DFT results

We ran rev-vdW-DF2 on NbN (No. 225) (remark: without LO-TO splitting) and found that its highest phonon wavenumber at q = 0 (without LO–TO splitting) is 399 cm-1.
When SrLaScO4 (No. 107) (in the SrLaAlO4 lattice) is calculated with DFT (PBEsol) (remark: without LO-TO splitting), the highest phonon wavenumber at q = 0 (without LO–TO splitting) is 842 cm-1.
We ran DFT (PBEsol) on CsCl-type MgPd (No. 221) (remark: without LO-TO splitting) and found that its highest phonon wavenumber at q = 0 (without LO–TO splitting) is 248 cm-1.
We ran PET-MAD-S 1.6 (machine-learned potential) on SrHfP6 (No. 8) (remark: without LO-TO splitting) and found that its highest phonon wavenumber at q = 0 (without LO–TO splitting) is 456 cm-1.
We ran SevenNet-0 (machine-learned potential) on Sr2HfPbO6 (P4/mmm) (remark: without LO-TO splitting) and found that its highest phonon wavenumber at q = 0 (without LO–TO splitting) is 765 cm-1.
We ran DFT (PBEsol) on layered LiCoO2 (No. 166) (remark: without LO-TO splitting) and found that its highest phonon wavenumber at q = 0 (without LO–TO splitting) is 587 cm-1. In the lab, it shows a highest zone-centre phonon of 595 cm⁻¹ (rhombohedral layered, Raman spectroscopy).
We ran PET-OMAD-S (machine-learned potential) on ordered Ge0.3Si0.7 (No. 44) (remark: without LO-TO splitting) and found that its highest phonon wavenumber at q = 0 (without LO–TO splitting) is 486 cm-1. As measured, Ge0.3Si0.7 (alloy, Fd-3m) has a highest zone-centre phonon of 499 cm⁻¹ (film, Raman).
When ordered Co2Ti0.5Zr0.5Si2 (No. 12) is calculated with MACE-MPA-0 (machine-learned potential) (remark: without LO-TO splitting), the highest phonon wavenumber at q = 0 (without LO–TO splitting) is 473 cm-1.
We ran DFT (LDA) on TiCu (No. 166) (remark: without LO-TO splitting) and found that its highest phonon wavenumber at q = 0 (without LO–TO splitting) is 259 cm-1.
We ran DFT (PBEsol) on Sr2LaIn (No. 225) (remark: without LO-TO splitting) and found that its highest phonon wavenumber at q = 0 (without LO–TO splitting) is 105 cm-1.
When cubic PrO2 (8 GPa) is calculated with PBEsol+U (remark: without LO-TO splitting), the highest phonon wavenumber at q = 0 (without LO–TO splitting) is 653 cm-1.
We ran DFT (PBEsol) on Hf2Si3C5 (No. 156) ((11-20) plane strained biaxially by +2%) (remark: without LO-TO splitting) and found that its highest phonon wavenumber at q = 0 (without LO–TO splitting) is 836 cm-1.
We ran DFT (LDA) on a free-standing 2D crystal of MoS2 (in-plane strain: +1.2%, biaxial) (remark: without LO-TO splitting) and found that its highest phonon wavenumber at q = 0 (without LO–TO splitting) is 473 cm-1.
We ran PET-OMAD-S (machine-learned potential) on MoN (No. 194) ((0001) plane strained biaxially by -0.8%) (remark: without LO-TO splitting) and found that its highest phonon wavenumber at q = 0 (without LO–TO splitting) is 626 cm-1.
When Al2Ru (No. 164) is calculated with DFT (PBEsol) (remark: without LO-TO splitting), the highest phonon wavenumber at q = 0 (without LO–TO splitting) is 350 cm-1.
When Sn3MgO4 (No. 38) (+1.6% biaxial strain in (001), no Poisson relaxation) is calculated with PBE+D3(BJ) (remark: without LO-TO splitting), the highest phonon wavenumber at q = 0 (without LO–TO splitting) is 540 cm-1.
When SnSO4 (No. 62) (9 GPa) is calculated with rVV10 (remark: without LO-TO splitting), the highest phonon wavenumber at q = 0 (without LO–TO splitting) is 1155 cm-1.
We ran PET-OMat-S (machine-learned potential) on CuCd2Zn3O6 (P3m1) (remark: without LO-TO splitting) and found that its highest phonon wavenumber at q = 0 (without LO–TO splitting) is 538 cm-1.
When ordered HgS0.25Se0.75 (No. 8) is calculated with Stillinger-Weber (force field) (remark: without LO-TO splitting), the highest phonon wavenumber at q = 0 (without LO–TO splitting) is 331 cm-1.
When ordered Mg2Sn0.5Si0.5O4 (No. 216) is calculated with MACE-MPA-0 (machine-learned potential) (remark: without LO-TO splitting), the highest phonon wavenumber at q = 0 (without LO–TO splitting) is 755 cm-1.
When ZrO2 (P42/nmc) (-2.4% uniaxial strain along [001]) is calculated with MACE-MPA-0 (machine-learned potential) (remark: without LO-TO splitting), the highest phonon wavenumber at q = 0 (without LO–TO splitting) is 619 cm-1. Experiment gives unstrained ZrO2 (tetragonal, P42/nmc) a highest zone-centre phonon of 648 cm⁻¹ (powder, Raman spectroscopy).
When PdFe (Pm-3m) is calculated with DFT (PBEsol) (remark: not the ground state; without LO-TO splitting), the highest phonon wavenumber at q = 0 (without LO–TO splitting) is 181 cm-1.
We ran PET-OMAD-S (machine-learned potential) on TaHfN (P4/nmm) (remark: without LO-TO splitting) and found that its highest phonon wavenumber at q = 0 (without LO–TO splitting) is 494 cm-1.
We ran MACE-MPA-0 (machine-learned potential) on BaSr2Zr3O9 (No. 123) (remark: without LO-TO splitting) and found that its highest phonon wavenumber at q = 0 (without LO–TO splitting) is 792 cm-1.
We ran DFT (PBEsol) on ordered Mg0.5Zn0.5O (No. 156) (uniaxial [11-20] strain of -1.5%) (remark: without LO-TO splitting) and found that its highest phonon wavenumber at q = 0 (without LO–TO splitting) is 543 cm-1.
When SrNi2GaSi (No. 107) is calculated with PET-OMat-S (machine-learned potential) (remark: without LO-TO splitting), the highest phonon wavenumber at q = 0 (without LO–TO splitting) is 351 cm-1.
We ran PET-OMat-S+D3(BJ) (machine-learned potential) on Ga2AlBAs4 (No. 6) (remark: without LO-TO splitting) and found that its highest phonon wavenumber at q = 0 (without LO–TO splitting) is 587 cm-1.
When ordered Sn0.5Ge0.5O2 (No. 65) ((001) plane strained biaxially by -1%) is calculated with PET-OMat-S (machine-learned potential) (remark: without LO-TO splitting), the highest phonon wavenumber at q = 0 (without LO–TO splitting) is 755 cm-1.
When GaAlNP (No. 156) (uniaxial [11-20] strain of +1.2%) is calculated with DFT (PBEsol) (remark: without LO-TO splitting), the highest phonon wavenumber at q = 0 (without LO–TO splitting) is 664 cm-1.
We ran PET-OMAD-S (machine-learned potential) on Si2CGe (No. 115) (remark: without LO-TO splitting) and found that its highest phonon wavenumber at q = 0 (without LO–TO splitting) is 640 cm-1.
We ran PET-MAD-S 1.6 (machine-learned potential) on a free-standing 2D crystal of CdF2 (remark: without LO-TO splitting) and found that its highest phonon wavenumber at q = 0 (without LO–TO splitting) is 338 cm-1.
We ran SevenNet-0 (machine-learned potential) on Y2GeSiO7 (No. 8) (remark: without LO-TO splitting) and found that its highest phonon wavenumber at q = 0 (without LO–TO splitting) is 984 cm-1.